Simulation summary

1. Ti2TaMoC4 (space group P2/m): DFT (r2SCAN) D(E) averaged from about 0.2 eV below to about 0.2 eV above E_F 0.351 states/eV per atom
2. rhombohedral CNH6F (space group R3m): AFQMC E_coh 3.669 eV per atom
3. monoclinic Zr2PbGeS6Se2 (space group Cm), +0.5% isotropic strain within the (100) plane: HSE06+D3(BJ) calculated minimum vertical band gap 1.337 eV
4. TaIr3 (space group P63/mmc): optB88-vdW formation energy -0.68 eV per atom
5. orthorhombic Mg5SSe4 (space group Immm), +2.4% [010] uniaxial strain: DFT-PBEsol volume per atom 19.9 Å³ per atom
6. hexagonal SrLiSi (space group P6_3/mmc): r2SCAN+SOC calculated band gap 0.00 eV
7. ScAgPtZn (space group F-43m), on the lattice of ScRhPtZn: DFT (r2SCAN) average nearest-neighbor distance ⟨d_NN⟩ 2.702 Å, average distance from the Ag site to its 8 nearest neighbors 2.702 Å
8. monoclinic CsRb2Ir3Te6 (space group Cm): hybrid DFT (HSE06) volume per atom 29.8 Å³ per atom
9. tetragonal SbAsO4 (space group I4_1/a): mBJ calculated band gap 2.97 eV
10. orthorhombic CaLaAuNi (space group Amm2): PBEsol+DMFT maximum PM-phase persistent d-shell moment 0.060 μ_B, max. d-shell μ_inst 0.960 μ_B, quasiparticle mass renormalization 1.104
11. monoclinic Rb2AuInBr4 (space group P2/m): WC calculated minimum vertical band gap 2.592 eV
12. MnCo2Al (space group Fm-3m), +1.6% biaxial strain in the (001) plane: DFT (r2SCAN) volume per atom 11.5 Å³ per atom
13. tetragonal Mg2SnSiN4 (space group I-4): RPA@r2SCAN (remark: doubtful: it includes the strain energy of another functional's geometry) formation energy -0.86 eV per atom
14. orthorhombic MoRh2Zn (space group Pmmm): DFT-PBEsol (remark: without LO-TO splitting) maximum zone-center phonon frequency (no LO-TO splitting) 251 cm⁻¹
15. tetragonal Ga2PBi (space group I-42d): DFT (r2SCAN) formation energy -0.21 eV per atom
16. Ba2InO3Br (space group P4/nmm), -2% biaxial strain in the (001) plane: evGW@r2SCAN calculated band gap 3.76 eV
17. BaLaPd2P2 (space group P-3m1), at 6 GPa: HSEsol+SOC calculated band gap 0.00 eV
18. B-divanadium pentoxide: DFT-PBEsol static relative permittivity 83.0; vs measured: V2O5 (Pmmn): static permittivity = 13.8
19. rock salt columbium carbide, +2% isotropic strain within the (110) plane: r2SCAN+D3(BJ) volume per atom 11.4 Å³ per atom; vs measured: unstrained NbC (Fm-3m): volume = 11.16 Å³/atom (diffraction)
20. Li5CuO4 (space group C2/m), -0.5% biaxial strain in the (100) plane: MACE-MPA-0 (machine-learned potential) volume per atom 10.0 Å³ per atom
21. tetragonal CuNi4Al5 (space group P4/mmm): DFT-PBEsol (remark: without LO-TO splitting) maximum zone-center phonon frequency (no LO-TO splitting) 377 cm⁻¹
22. orthorhombic Ta4Pd (space group Fmmm): DFT (r2SCAN) (remark: without LO-TO splitting) maximum zone-center phonon frequency (no LO-TO splitting) 181 cm⁻¹
23. rhombohedral KClF2 (space group R-3m): r2SCANh calculated band gap 4.71 eV
24. Al2SeS (space group P2/m): hybrid DFT (HSE06) lowest zone-center optical phonon frequency (negative if imaginary) 65.59 cm⁻¹
25. MoSi2-type Cr2Al, +2% [100] uniaxial strain: PET-OMat-S (machine-learned potential) (remark: without LO-TO splitting) maximum zone-center phonon frequency (no LO-TO splitting) 368 cm⁻¹
26. Hf2TiS6 (space group P-3m1), -2% biaxial strain in the (0001) plane: HSE06+D3 calculated minimum vertical band gap 1.309 eV, energy difference ΔE with respect to the unstrained lattice 10.27 meV per atom, average in-plane stress (σ_xx + σ_yy)/2 (tensile > 0) -3.720 GPa
27. Ni2AuAl (space group P4/mmm): DFT (r2SCAN) volume per atom 12.7 Å³ per atom
28. tetragonal Zn4S3Te (space group I-42m): Stillinger-Weber (force field) volume per atom 22.1 Å³ per atom
29. orthorhombic YRhIn2 (space group Cmcm): rev-vdW-DF2 volume per atom 21.8 Å³ per atom
30. cubic YZrLi2 (space group Fm-3m): PBEsol+SOC D(E) averaged from about 0.2 eV below to about 0.2 eV above E_F 1.395 states/eV per atom
31. tetragonal TaAg2In (space group P4mm), constrained to the ZrAg2In lattice: SCAN D(E) averaged from about 0.2 eV below to about 0.2 eV above E_F 0.466 states/eV per atom, Fermi velocity averaged over the Fermi surface 5.600 10⁵ m/s
32. Cd4SSe2Te (space group P-4m2), at 4 GPa: PBEsol+D3(BJ)-ATM volume per atom 26.1 Å³ per atom